Calculated properties

cotunnite-type MgH2 by r²SCAN -> mean Bader basin volume (Mg) 5.4 Å³, mean Bader basin volume (H) 9.5 Å³
SrYPuO6 (space group P-31c) by r²SCAN+U -> field gradient Vzz (Sr) 1.18 ×10²¹ V/m², field gradient's asymmetry (Sr) 0.00, quadrupole coupling size (Sr) 8.72 MHz, highest NQR line (Sr) 1.45 MHz, field gradient Vzz (Y) 8.53 ×10²¹ V/m², field gradient's asymmetry (Y) 0.00
Ni2SiO4 (space group Pnma) by r²SCAN+U -> electrons per atom (filled shells, Ni 3d) 8.2, band centre from the valence band top (filled shells, Ni 3d) -2.56 eV, electrons per atom (filled shells, Si 3p) 0.9, band centre from the valence band top (filled shells, Si 3p) -5.07 eV, electrons per atom (filled shells, O 2p) 5.2, band centre from the valence band top (filled shells, O 2p) -3.52 eV
Mg2Ga3CrS8 (space group R-3m) by r²SCAN -> mean Bader basin volume (Mg) 6.4 Å³, mean Bader basin volume (Ga) 10.4 Å³, mean Bader basin volume (Cr) 9.9 Å³, mean Bader basin volume (S) 27.1 Å³
Ca2Zn5Al3 (space group Ibam) by r²SCAN -> colour CIELAB (L*) 79, colour CIELAB (a*) -1, colour CIELAB (b*) 3, colour CIELAB (C*) 3
Rb2Cu2ZrTe4 (space group C222) by r²SCAN+rVV10 shifted to the HSE06 gap -> refractive index at 589 nm (along a) 3.13, refractive index at 589 nm (along b) 2.89, refractive index at 589 nm (along c) 3.05
AgInSe2 (space group R3m) by r²SCAN+rVV10 -> states at the Fermi level 0.18 per eV per atom
ScCo2CP (space group Cmcm) by r²SCAN -> elastic constant (C44) 67.8 GPa, elastic constant (C55) 119 GPa, elastic constant (C66) 83.7 GPa
Na2GeSe3 (space group P2_1/c) by r²SCAN+rVV10 -> bulk over shear modulus 1.94, longitudinal sound speed 2.96 km/s, transverse sound speed 1.64 km/s, mean sound speed 1.83 km/s, Debye temperature 184 K, minimum lattice thermal conductivity 0.40 W/(m K)
K3Cu3Ta2S8 (space group C2/c) by r²SCAN+rVV10 -> nearest neighbours (Ta–S) 2.26 Å, nearest neighbours (Cu–S) 2.32 Å, nearest neighbours (K–S) 3.17 Å
RbErP2O7 (space group P2_1/c) by r²SCAN (remark: 4f levels left out) -> computed least direct gap 5.87 eV
LaCoPdSi2 (space group I-4m2) by r²SCAN -> mean Bader charge (La) 1.54 e, mean Bader charge (Co) -0.17 e, mean Bader charge (Pd) -0.98 e, mean Bader charge (Si) -0.20 e
K2MnSi3O8 (space group P1) by r²SCAN+U -> electron mass (at 30° from [1−10]) 0.49 m_e, electron mass (at 16° from [11−1]) 0.50 m_e, electron mass (at 17° from c) 0.51 m_e
Ba2YbAmO6 (space group C2/m) by r²SCAN -> mean Bader basin volume (Ba) 23.4 Å³, mean Bader basin volume (Yb) 11.9 Å³, mean Bader basin volume (Am) 14.1 Å³, mean Bader basin volume (O) 14.3 Å³
K2NaAs2 (space group C2/c) by r²SCAN+rVV10 -> net magnetic moment 0.20 μB/atom
KNaNdTaO5 (space group P4/nmm) by r²SCAN -> mean Bader charge (K) 0.85 e, mean Bader charge (Na) 0.87 e, mean Bader charge (Nd) 2.25 e, mean Bader charge (Ta) 2.83 e, mean Bader charge (O) -1.36 e
cubic CrN by r²SCAN -> elastic constant (C11) 609 GPa, elastic constant (C12) 97.7 GPa, elastic constant (C44) 161 GPa; vs measured: CrN (Fm-3m): C11 = 540 GPa (film, X-ray diffraction strain analysis of a polycrystalline coating)
SrNb2S4 (space group Pbcm) by r²SCAN -> mean electron effective mass 0.77 m_e
Li2MnVF6 (space group R3) by r²SCAN+U -> energy above hull 23 meV/atom, density 3.53 g/cm³
SrCo4Zn8 (space group I4/mmm) by r²SCAN -> nearest neighbours (Co–Co) 2.44 Å, nearest neighbours (Co–Zn) 2.52 Å, nearest neighbours (Zn–Zn) 2.61 Å, nearest neighbours (Sr–Zn) 3.00 Å
Cs2K2CdAs2 (space group R-3m) by r²SCAN+rVV10 -> hole mass (in the ab plane) 2.0 m_e, hole mass (along c) 1.1 m_e
Li2Sb(CO3)(PO4) (space group P2_1/m) by r²SCAN -> volume 12.9 Å³/atom
Au8In3Ge2 (space group C2/m) by r²SCAN -> interband ε2 (0.5 eV) 130, interband ε2 (0.75 eV) 84, interband ε2 (1 eV) 57, interband ε2 (1.25 eV) 43, interband ε2 (1.5 eV) 33, interband ε2 (2 eV) 20
KNiPO4 (space group Pna2_1) by r²SCAN+U -> nearest neighbours (P–O) 1.53 Å, nearest neighbours (Ni–O) 1.98 Å, nearest neighbours (K–O) 2.62 Å